Computed values

Formula	Symmetry	Case	Theory	Result	experimental value
Ag$_{2}$GeTeO$_{6}$	R3	-	r2SCAN	density 6.60 g/cm3; E$_{compound}$ − E$_{competing}$ phases -7 meV/atom; E$_{coh}$ 3.92 eV per atom	-
(010) Sc$_{5}$As$_{4}$Se surface	Immm	-	r2SCAN+rVV10	E$_{vac}$ − E$_{F}$ 3.79 eV	-
CuAu-ordered copper indium telluride	P$\bar{4}$m2	neutral Cu vacancy defect (VCu)	r2SCAN+rVV10	vacancy-induced Δμ$_{tot}$ 0.00 μB	-
(110) Nb$_{5}$W$_{4}$ surface	I4/mmm	-	r2SCAN	E$_{vac}$ − E$_{F}$ 4.63 eV	-
LaPtSi	P213	(210) surface	r2SCAN	E$_{vac}$ − E$_{F}$ 3.71 eV	-
SrGa2Te4	Cccm	-	HSE06	magnetization M 0.00 Bohr magnetons per atom	-
Zn$_{4}$SeS$_{3}$	P$\bar{4}$3m	-	the study of doping limits (r2SCAN, against HSE06's band edges)	n-type doping limit below the CBM 0.027 eV; lowest Fermi level attainable by p-type doping, referenced to the VBM -0.30 eV	-
FeIrO4	I41md	-	HSE06	calculated minimum direct band gap 0.66 eV	-
Hf3NiSi3	C2/m	-	r2SCAN	compression modulus 170 GPa	-
Zn$_{3}$MoN$_{4}$	Pmn2$_{1}$	-	r2SCANh	volume 12.1 A^3/atom	volume = 12.33 Å³/atom (295 K, diffraction)
AgIn2I3	Pnma	(017) surface	r2SCAN+rVV10	surface energy γ 0.24 J/m^2	-
SrNdCrO$_{4}$	I4mm	-	HSE06	formation enthalpy -2.95 eV per atom	-